compound  space group  system  theory  remark  result  observed
HoBiAs₂O₈  #119  -  r2SCAN  -  lattice thermal conductivity κa at 300 K from r2SCAN BTE calculations 4.91 W/m·K; BTE-calculated b-direction phonon thermal conductivity κph at 300 K in r2SCAN 4.91 W/m·K; c-axis lattice thermal conductivity at 300 K from the Boltzmann transport equation with r2SCAN 6.58 W/m·K; phonon MFP at 50% of cumulative κL at 300 K from the Boltzmann transport equation with r2SCAN 34.6 nm; directionally averaged lattice thermal conductivity κl at 300 K for a monoisotopic composition (Peierls–Boltzmann equation, r2SCAN) 5.48 W/m·K; proportion of heat-carrying phonon scattering due to four-phonon interactions in an r2SCAN BTE calculation at 300 K 6.9 %  -
LaCa₂GeN  #123  -  r2SCAN  -  formation energy -1.07 eV atom⁻¹  -
HgCu₂SiSeS₃(110) surface  #8  -  r2SCAN  -  specific surface energy 0.42 J m⁻²  -
SnCdK₂O₄  #5  -  DD-RSH-CAM with spin-orbit coupling  -  calculated VBM–CBM gap 4.94 eV  -
Rh₂Mg  #194  -  r2SCAN+rVV10  -  compression modulus 174 GPa  -
Ti5In2C3  R-3m  -  r2SCAN  -  electron–phonon coupling constant times mean square phonon energy in r2SCAN 285 meV²; logarithmically averaged phonon energy ħω_log 32.9 meV  -
potassium gadolinium molybdate (KGdMo₂O₈)  #2  -  Boltzmann equation in r2SCAN+U  -  coherence fraction κC/κL at 300 K (r2SCAN+U, BTE) 28.25 %; mean relative phonon linewidth at 300 K (BTE, r2SCAN+U) 3.48 %  -
Ti₂CaN₃  #164  -  r2SCAN  -  modulus of rigidity (G) 165 GPa; Young modulus 398 GPa  -
Sr3La(CN2)2F5  Cm  (110) surface  r2SCAN+rVV10  -  specific surface energy 0.87 J m⁻²  -
Al2SiSe  I-42d  -  HSE06  -  formation energy -0.37 eV atom⁻¹  -
Sc4GeSe3  C2/m  -  r2SCAN  -  compression modulus 83 GPa  -
PrNi4As2  P42/mnm  -  r2SCAN  -  density 8.55 g/cm^3; energy relative to the most stable decomposition products 56 meV atom⁻¹; density of states at the Fermi energy 0.78 per eV per atom  -
In₄YLi₃  #166  -  r2SCAN+rVV10  -  energy width of the hyperbolic regime 0.00 eV; C*ab 5; L* colour parameter 86; a* value -2; CIE b* 4; minimum plasma energy over polarizations 4.51 eV  -
Zn2Sn2AsP3  C2  temperature: 300, mass of: Zn, mass: 9.0  Boltzmann equation in r2SCAN, with Zn's mass set to 9  -  κl,avg (300 K, BTE, r2SCAN, mass of one element modified) 22.40 W/m·K; maximum directional κL at 300 K from the r2SCAN phonon Boltzmann transport equation with one element's mass modified 23.65 W/m·K; minimum over directions of the lattice thermal conductivity κl at 300 K from r2SCAN Boltzmann transport with mass substitution on one element 20.96 W/m·K; ratio of maximum to minimum directional lattice thermal conductivity at 300 K from the Boltzmann transport equation with r2SCAN and an altered atomic mass for one element 1.13; direction-averaged κL at 300 K without isotope scattering (r2SCAN phonon BTE, modified atomic mass for one element) 24.36 W/m·K; average phonon linewidth-to-frequency ratio at 300 K from the r2SCAN Boltzmann transport equation with the mass of one element modified 0.48 %  -
half-Heusler NiMgSb  #216  double counting: fixed, kelvin: 600, wavelength: 555  r2SCAN+DMFT at 600 K with no U on the anions and a fixed double counting, paramagnetic, from the conductivity under 0.5 eV  -  DMFT plasma frequency from the optical conductivity below 0.5 eV 5.45 eV  -
GaZn₂AgO₄(110) surface  #121  -  r2SCAN  -  specific surface energy 1.10 J m⁻²  -
CsCl-type calcium oxide  -  -  PBE0  without LO-TO splitting  highest phonon wavenumber at q = 0 (without LO–TO splitting) 149 cm^-1  CaO (Fm-3m): highest zone-centre phonon = 295 cm⁻¹ (infrared dielectric response)
Nb₃CoS₆  #182  -  Meep, on r2SCAN  -  wire grid polarizer contrast ratio at 365 nm 28.2 dB; wire-grid polarizer transmittance at 365 nm 66 %  -
PdScP  #62  -  r2SCAN  -  net spin moment 0.00 μB per atom  -
CaGeTe₂  #123  -  r2SCAN  -  formation energy -0.91 eV atom⁻¹  -
platinum disulfide (PtS₂)  #166  -  r2SCAN+rVV10  -  density 7.23 g/cm^3; energy relative to the most stable decomposition products 9 meV atom⁻¹; cohesive energy per atom 4.53 eV atom⁻¹  PtS2 (P-3m1): cohesive energy = 4.25 eV per atom (heats of formation); PtS2 (hexagonal, P-3m1): density = 7.85 g/cm³ (298 K)
Hg₂CaSe₂S  #36  -  DD-r2SCANH with spin-orbit coupling  -  calculated VBM–CBM gap 1.65 eV  -
MoCaN₃  #12  -  r2SCAN  -  electronic contribution to the dielectric constant from r2SCAN 8.71  -
Ti₂Y₃N₄(201) surface  #12  -  r2SCAN  -  specific surface energy 1.42 J m⁻²  -